Formula & Space group & Theory & Remark & Result & experiment \\
\hline
SrSn$_{2}$Se$_{4}$ & Fdd2 & r²SCAN, corrected for spin-orbit coupling & it relaxed far from the starting structure & formation energy from the elements -0.95 eV atom⁻¹ & - \\
B2 RuGa & Pm$\bar{3}$m & revTPSS & - & unit-cell edge length a 2.990 Å & a = 3.01 Å (diffraction) \\